DFT results

Formula & Space group & System & Theory & Remark & Result & measured \\
\hline
CuAsPCl & P3m1 & - & PBE+D3(BJ) & - & arithmetic mean of the Voigt and Reuss shear moduli 18.42 GPa; VRH Young's modulus 49.14 GPa; C11 99.18 GPa; C12 37.14 GPa; C13 32.65 GPa & - \\
tungsten phosphide & P-6m2 & cell parameters taken from NbP & PBEsol & - & min. optical phonon freq. at Γ (imag. as negative) 332.1 cm^-1 & - \\
GeHf2O6 & C222 & - & PBE & - & electron effective mass m* 0.63 mₑ & - \\
LiInCl4 & R-3m & - & PET-OMat-S+D3(BJ) (machine-learned potential) & - & ΔE_f -1.41 eV/atom & - \\
SRO & Pm-3m & cell parameters taken from SrFeO3 & PBEsol & - & net magnetization 0.18 μB/atom & unstrained SrRuO3 (Pnma): saturation moment per atom 0.32 μB \\
SrCaCd4Bi4 & P2/m & +3% biaxial (001) strain at constant perpendicular cell length & PBEsol & doubtful: the average over energy may be far from the value at the Fermi level itself, and can even change the other way & average DOS within approximately ±0.2 eV of the Fermi level 0.049 states/eV per atom & - \\
Mg3Hg2ZnS6 & P3m1 & - & PBE & - & mass density 4.249 g/cm^3; ⟨d_NN⟩ 2.464 Å; cell length a 4.074 Å; c-axis lattice parameter 19.90 Å; average nearest-neighbor distance at the 4-coordinate S site 2.495 Å & - \\
InGa5Al2N8 & I-4m2 & +1% biaxial (001) strain at constant perpendicular cell length & GLLB-SC & - & calculated lowest direct bandgap 2.833 eV & - \\
cadmium sulfide & P63mc & - & r2SCAN+D3(BJ) & - & ε(0) 8.8 & CdS (hexagonal, P63mc): static permittivity 8.9 (single crystal) \\
C & Fd-3m & +0.5% biaxial strain in the (111) plane & PBE & - & cell volume per atom 5.7 Å³/atom & unstrained C (Fd-3m): volume 5.67 Å³/atom (323 K, diffraction) \\
Ni7Al2Ga2 & P-6m2 & -3% biaxial (0001) strain at constant perpendicular cell length & PBE & - & average DOS within approximately ±0.4 eV of the Fermi level 0.569 states/eV per atom; energy relative to the unstrained structure 30.86 meV/atom; avg. in-plane stress (+ = tension) -13.98 GPa & - \\
LuAP & R3m & -3% (0001) biaxial strain & PBE & - & energy relative to the unstrained structure 17.59 meV/atom; avg. in-plane stress (+ = tension) -8.370 GPa & - \\